PBEsol run on TiSb2 (titanium diantimonide) (P4/nmm) finished: volume = 21.9 Å³ per atom [measured: TiSb2 (I4/mcm): volume = 21.51 Å³/atom (293 K, diffraction)]